Task: estimate the r2SCAN+rVV10 result for Hf₂NZn (Cmcm).
Answer: D_calc 12.23 g/cc, formation energy with respect to competing phases 43 meV atom⁻¹, cohesive energy per atom 6.10 eV atom⁻¹ and total DOS at the Fermi energy 0.40 per eV per atom

Task: estimate the DFT-r2SCAN result for a (3 0 1̄)-oriented surface of As₂Sc₅ (C2/c).
Answer: surface energy σ 1.25 J/m^2

Task: estimate the r2SCAN, with independent particles result for cubic antiperovskite InMn₃N.
Answer: k_film(193 nm) 1.98, index of refraction of the film at 193 nm 1.49 and absorber thickness for OD = 3 at λ = 193 nm 55 nm

Task: estimate the DFT-r2SCAN result for Ti3CoN (Cmcm) (remark: the magnetic order is undecided).
Answer: net magnetization 0.00 μB/atom

Task: estimate the DFT-r2SCAN result for a (0 1 0)-oriented surface of SeSi₂ (Ama2).
Answer: surface energy σ 0.75 J/m^2

Task: estimate the DFT-r2SCAN result for GeS₅Sc₆ (C2/m).
Answer: net magnetization 0.00 μB/atom

Q: What does optB86b-vdW give for Ag₂HgSe₃SnTe (P1)?
A: The D_calc is 6.31 g/cc and the formation energy with respect to competing phases is 54 meV atom⁻¹.

Task: estimate the DFT-r2SCAN result for a (2 5 1)-oriented surface of Nb₄Si₅V₂ (Ibam).
Answer: surface energy σ 2.38 J/m^2

Task: estimate the HSE06, on the structure from r2SCAN, of the electrons alone, at long wavelengths result for CsK₂O₈P₂Sc (P3̄m1).
Answer: refractive index from the HSE06 hybrid functional 1.654 and Δn (HSE06) 0.030

Task: estimate the DFT-r2SCAN result for a (2 1 0)-oriented surface of Ba₂O₆SnTi (Fm3̄m).
Answer: surface energy σ 1.22 J/m^2

Q: What does Boltzmann equation in r2SCAN give for CsErTe₃Zn (Cmcm)?
A: The wave-like tunneling fraction of the lattice thermal conductivity at 300 K from the Boltzmann transport equation with r2SCAN is 7.86 %, the lattice thermal conductivity anisotropy ratio κ_max/κ_min at 300 K (BTE, r2SCAN) is 4.34, the lowest principal lattice thermal conductivity at 300 K from the phonon Boltzmann equation with r2SCAN force constants is 0.36 W/(m·K), the average phonon linewidth-to-frequency ratio at 300 K from the Boltzmann transport equation with r2SCAN is 2.54 % and the orientationally averaged κ_lat at 300 K from r2SCAN is 0.90 W/(m·K).

Q: What does DFT-r2SCAN give for tetragonal lithium metaborate?
A: The cell volume per atom is 7.1 Å^3/atom.
Experiment gives LiBO2 (P21/c) a volume of 9.26 Å³/atom (diffraction).

Task: estimate the DFT-r2SCAN result for SrCu2O2 (I41/amd).
Answer: ΔHf -1.53 eV atom⁻¹

Q: What does DFT-r2SCAN give for Cu₆Se₈SnW (F4̄3m)?
A: The ε_elec from r2SCAN is 9.23.

Task: estimate the HSE06+D3 result for BaBi₂O₄ (C2/m).
Answer: theoretical min. direct gap 3.71 eV, D_calc 8.05 g/cc and formation energy with respect to competing phases -11 meV atom⁻¹

Q: What does the Bethe-Salpeter equation (on r2SCAN's bands, from G0W0's gap) give for zircon-type BNbO₄?
A: The theoretical lowest dipole-allowed excitonic transition energy (using the G_0W_0 gap) is 3.87 eV.

Q: What does DFT-HSE06 give for Cd₂CuGaTe₄ (I4̄2m)?
A: The theoretical min. direct gap is 1.29 eV.

Task: estimate the r2SCAN+rVV10 result for the (001) surface of Cu2CdSiTe2Se2 (Fmm2) (remark: may be polar).
Answer: surface energy σ 0.96 J/m^2

Task: estimate the r2SCAN+rVV10 result for Cs2TaCl4F2 (C2/m).
Answer: ΔHf -2.49 eV atom⁻¹

Q: What does r2SCAN+rVV10 give for Cu₂Te₂Y₇ (Imm2)?
A: The shear elastic modulus is 32 GPa and the E-modulus is 82 GPa.

Task: estimate the r2SCAN+rVV10 result for Ca₆InZn₂ (P6̄2m).
Answer: cell volume per atom 30.8 Å^3/atom

Task: estimate the Meep, on r2SCAN with the gap of HSE06 result for Ba₂F₁₈Zn₇ (P1̄).
Answer: flat-lens zone efficiency at λ = 532 nm 7.5 %

Task: estimate the DFT-r2SCAN result for Al₂Nb (Pnma).
Answer: phonon-limited resistivity at 300 K along the most conductive direction (r2SCAN, with any spin-orbit correction) 21.43 μΩ-cm

Q: What does DFT-r2SCAN give for rhombohedral Al4C3 (R-3m)?
A: The largest principal value of the r2SCAN BTE lattice thermal conductivity tensor at 300 K is 28.52 W/(m·K).

Task: estimate the TASK result for AlNaSe₂ (I4/mcm).
Answer: theoretical TASK band gap indirectness (E_dir − Eg) 0.27 eV

Q: What does the Boltzmann equation for a metal (on r2SCAN's electron-phonon coupling, with PBEsol's spin-orbit correction) give for tin sesquiselenide (P3̄m1)?
A: The r2SCAN electron mean free path at 300 K, including any spin-orbit correction is 3.8 nm, the intrinsic (phonon-limited) resistivity ρ at 300 K is 125.86 μΩ-cm, the r2SCAN square-wire resistivity ρ (w = 8 nm, T = 300 K, any SOC correction included) is 141.2 μΩ-cm, the Drude relaxation time at 300 K (r2SCAN, with any spin-orbit correction) is 6.0 fs, the resistivity anisotropy ρ_max/ρ_min (r2SCAN, with any spin-orbit correction) is 1.77 and the phonon-limited resistivity at 300 K along the most conductive direction (r2SCAN, with any spin-orbit correction) is 107.65 μΩ-cm.

Task: estimate the r2SCAN, intrinsic part, bands filled at 300 K result for Ga₃Ta₅ (I4/mcm).
Answer: SHC for spin along the spin-current direction (r2SCAN) 99 ħ/e S/cm and spin Hall conductivity (r2SCAN) -803 ħ/e S/cm

Task: estimate the MPB, on r2SCAN with the gap of HSE06 result for Ruddlesden-Popper Sr2TiO4 (I4/mmm) (gap: own).
Answer: shortest wavelength with anomalous dispersion in a waveguide 674 nm

Q: What does linear response in PBEsol give for LaRuSi₃ (I4mm)?
A: The EPC constant λ is 0.41.

Q: What does DFT-r2SCAN give for Ag₂SeSiTe₂ (Cmc2₁)?
A: The shear elastic modulus is 14 GPa and the E-modulus is 38 GPa.

Task: estimate the DFT-r2SCAN result for Al₄Mo (Cm).
Answer: cell volume per atom 15.8 Å^3/atom

Q: What does DFT-r2SCAN give for a (0001)-oriented surface of Li₂N₂Ti (P3̄m1)?
A: The surface energy σ is 0.37 J/m^2.